When Ca₂Zn₂AsS₂Cl (space group Imm2) is calculated with WC (remark: doubtful: it relaxed to a cell whose proportions differ from the given one's by over 8%), the mean atomic volume is 20.7 Å³ per atom.
When NbPd₂ (space group I4/mmm) is calculated with DFT (PBEsol), the mean atomic volume is 15.6 Å³ per atom.
When MgAl₂Te₄ (space group R-3m) is calculated with PET-MAD-S 1.6+D3(BJ) (machine-learned potential), the mean atomic volume is 30.5 Å³ per atom.
We ran r²SCAN+SOC on In₂N (space group P6₃mc) and found that its mean atomic volume is 17.2 Å³ per atom.
We ran DFT (PBEsol) on GdRh₂In (space group I4/mmm) and found that its mean atomic volume is 17.8 Å³ per atom.
When NaCl-type yttrium monosulfide is calculated with DFT-LDA, the mean atomic volume is 19.9 Å³ per atom. Experiment gives YS (Fm-3m) a volume of 20.65 Å³/atom (diffraction).
We ran HSE12 on BaAu₂Ga₂ (space group I4/mmm) (+0.75% uniaxial strain along [001]) and found that its mean atomic volume is 23.5 Å³ per atom.
When LiCaZnF₆ (space group P312) is calculated with HSE06 hybrid DFT, the mean atomic volume is 12.4 Å³ per atom.
When ScInPbI6 (space group P312) is calculated with OFR2, the mean atomic volume is 41.9 Å³ per atom.
We ran HSE12 on MgIn₃ (space group Fmmm) and found that its mean atomic volume is 24.6 Å³ per atom.
We ran PET-MAD-S 1.6+D3(BJ) (machine-learned potential) on InGaSe2 (space group P3m1) (at 0.5 GPa) and found that its mean atomic volume is 26.3 Å³ per atom.
When TaPd₂Ni (space group P4/mmm) (-2.4% biaxial strain in the (001) plane) is calculated with HSE03, the mean atomic volume is 14.0 Å³ per atom.